First-principles data

With r2SCAN meta-GGA, we obtain for K<sub>2</sub>SnO<sub>3</sub> (potassium stannate) [Pnma] a V/N of 17.4 A^3/atom. As measured, K2SnO3 (Pnma) has a volume of 17.66 Å³/atom (diffraction).

With r2SCAN+U, we obtain for BiCrSnO6 [P42nm] a V/N of 11.9 A^3/atom.

Calculations on NbAu2 [P6/mmm] with r2SCAN meta-GGA yield a V/N of 17.2 A^3/atom. Experiment gives it a volume of 16.89 Å³/atom (diffraction).

With r2SCAN+rVV10, we obtain for Ag2AlBr5 [C2/c] a V/N of 30.0 A^3/atom.

With r2SCAN meta-GGA, we obtain for Cd2ZnS3 [Imm2] a V/N of 23.3 A^3/atom.

With r2SCAN meta-GGA, we obtain for Sc3GeSe2 [Immm] a V/N of 20.7 A^3/atom.

Calculations on GdS<sub>2</sub> (gadolinium disulfide) [P2<sub>1</sub>/c] with r2SCAN meta-GGA yield a V/N of 20.7 A^3/atom.

Calculations on NiNbAs<sub>2</sub> [Pnma] with r2SCAN meta-GGA yield a V/N of 15.4 A^3/atom. As measured, it has a volume of 15.42 Å³/atom (diffraction).

Calculations on V<sub>4</sub>Al<sub>2</sub>O<sub>9</sub> [C2/c] with r2SCAN+U yield a V/N of 9.6 A^3/atom.

With r2SCAN meta-GGA, we obtain for HfZnO<sub>3</sub> [R-3c] a V/N of 11.8 A^3/atom.

With r2SCAN meta-GGA, we obtain for gamma-lithium thiophosphate a V/N of 19.7 A^3/atom.

Calculations on PuOBr (plutonium oxybromide) [P4/nmm] with r2SCAN meta-GGA yield a V/N of 22.0 A^3/atom. As measured, it has a volume of 20.41 Å³/atom (diffraction).

Calculations on CsBe<sub>2</sub>(BO<sub>3</sub>)F<sub>2</sub> (CBBF) [R32] with r2SCAN meta-GGA yield a V/N of 13.6 A^3/atom. In experiments on CsBe2(BO3)F2 (R32), the volume is 13.58 Å³/atom (293 K, diffraction).

Calculations on Gd<sub>3</sub>LaO<sub>4</sub>Cl<sub>4</sub> [Amm2] with r2SCAN meta-GGA yield a V/N of 18.0 A^3/atom.

Calculations on MgMnF6 [R-3] with r2SCAN+U yield a V/N of 11.7 A^3/atom.

With r2SCAN meta-GGA, we obtain for Ti9SnO20 [C2/m] a V/N of 10.6 A^3/atom.